formula, space group, system, measured, functional, remark, result
ZnTe, P6₄22, "I atom occupying a Te lattice site, 1/12 substitution", "undoped ZnTe (sphalerite, F-43m): band gap 2.2 eV", vdW-DF, "doubtful: the pseudopotential, basis or grid may have caused an error", calculated max. energy gap near E_F 0.221 eV; calculated occupied-unoccupied gap 0.000 eV
rocksalt PbTe, -, "Bi atom occupying a Pb lattice site, 1/16 substitution", "undoped PbTe (cubic, Fm-3m): band gap 0.29 eV (300 K)", r²SCAN, -, calculated max. energy gap near E_F 0.935 eV; calculated occupied-unoccupied gap 0.000 eV
monoclinic ZrO₂, -, -, "band gap 5.83 eV (monoclinic, direct)", HSE06, -, calculated max. energy gap near E_F 5.201 eV; calculated occupied-unoccupied gap 5.201 eV
InGaN₂, R3m, -, "In0.5Ga0.5N (alloy, wurtzite, P63mc): band gap 1.75 eV (film, 295 K, optical absorption)", LAK, -, calculated max. energy gap near E_F 0.645 eV; calculated occupied-unoccupied gap 0.645 eV
ScTlS2, P63/mmc, -, band gap 1.51 eV (optical), PBEsol, -, calculated max. energy gap near E_F 0.756 eV; calculated occupied-unoccupied gap 0.756 eV
Si₃Ge₇, R3m, -, -, vdW-DF2, -, calculated max. energy gap near E_F 0.414 eV; calculated occupied-unoccupied gap 0.414 eV
Ga₄Al₂P₅As, Cm, -, -, LDA, -, calculated max. energy gap near E_F 1.292 eV; calculated occupied-unoccupied gap 1.292 eV
Al₅P₂As₃, I4̄m2, "Ge atom occupying an Al lattice site (next to 4 As), 1/15 substitution", -, r²SCAN, -, calculated max. energy gap near E_F 1.607 eV; calculated occupied-unoccupied gap 0.000 eV
chalcopyrite CuGaSe2, I-42d, "neutral Cu vacancy, 32-atom cell", "undoped CuGaSe2 (chalcopyrite, I-42d): band gap 1.67 eV", PBEsol, -, calculated max. energy gap near E_F 0.404 eV; calculated occupied-unoccupied gap 0.000 eV
Cu₃N, Pm3̄m, "neutral N monovacancy, periodic cell with 32 atoms", "undoped Cu3N (anti-ReO3, Pm-3m): optical gap 1.92 eV (UV-vis absorption)", r²SCAN, -, calculated max. energy gap near E_F 0.515 eV; calculated occupied-unoccupied gap 0.000 eV
BaSi₆N₈, Imm2, "S atom occupying a N lattice site (site 3 of 3), 1/16 substitution", -, PBE, -, calculated max. energy gap near E_F 2.855 eV; calculated occupied-unoccupied gap 0.000 eV
Lu2YN3, Immm, "neutral Y-on-Lu antisite, 30-atom cell", -, PBE, -, calculated max. energy gap near E_F 0.232 eV
wurtzite AlN, P63mc, "Sn substituting for Al, 1 in 18", "undoped AlN (wurtzite, P63mc): band gap 6.2 eV (298 K)", PBE, -, calculated max. energy gap near E_F 2.811 eV; calculated occupied-unoccupied gap 0.000 eV
NaLiTaNbO₆, R3, -, -, PBEsol, -, calculated max. energy gap near E_F 3.186 eV; calculated occupied-unoccupied gap 3.186 eV
SiC4, R3m, "B substituting for C (site 8 of 8), 1 in 32", -, PBE, -, calculated max. energy gap near E_F 0.211 eV; calculated occupied-unoccupied gap 0.000 eV
TlPbI₃, Cmcm, "neutral I monovacancy (site 2 of 2), periodic cell with 30 atoms", "undoped TlPbI3 (Cmcm): band gap 2.17 eV (single crystal, UV-vis-IR absorption spectroscopy)", AM05, -, calculated max. energy gap near E_F 1.162 eV; calculated occupied-unoccupied gap 0.179 eV
CdZnW2O8, P2, -, -, HSE06@PBE, -, calculated max. energy gap near E_F 4.679 eV; calculated occupied-unoccupied gap 4.679 eV
MgCd₄Se₃Te₂, Cm, "Li atom occupying a Cd lattice site (site 4 of 4), 1/12 substitution", -, PBE, -, calculated max. energy gap near E_F 0.953 eV; calculated occupied-unoccupied gap 0.000 eV
Cd₂PI, R3m, -, -, HSEsol, -, calculated max. energy gap near E_F 0.834 eV; calculated occupied-unoccupied gap 0.834 eV
SrBr₂, Pnma, "neutral Sr self-interstitial, periodic cell with 24 atoms", -, HSE06@PBE, -, calculated max. energy gap near E_F 3.707 eV; calculated occupied-unoccupied gap 1.171 eV
Al₃PAs₂, Imm2, "neutral Al monovacancy (next to 3 As and 1 P), periodic cell with 54 atoms", -, HSE06, -, calculated max. energy gap near E_F 0.772 eV; calculated occupied-unoccupied gap 0.657 eV; net μ_spin per cell 3 μB; largest single-site spin moment (m_max) 0.314 μB
HfZrO₄, I4₁/a, "neutral O self-interstitial, periodic cell with 24 atoms", -, HSE06, -, calculated max. energy gap near E_F 5.825 eV; calculated occupied-unoccupied gap 5.825 eV
α-NaFeO2-type SrHfN₂, -, -, -, PW91, -, calculated max. energy gap near E_F 0.291 eV; calculated occupied-unoccupied gap 0.291 eV
SrSc₂ZrO₆, Pmc2₁, "neutral O monovacancy (site 4 of 4), periodic cell with 40 atoms", -, HSEsol, -, calculated max. energy gap near E_F 3.312 eV; calculated occupied-unoccupied gap 1.687 eV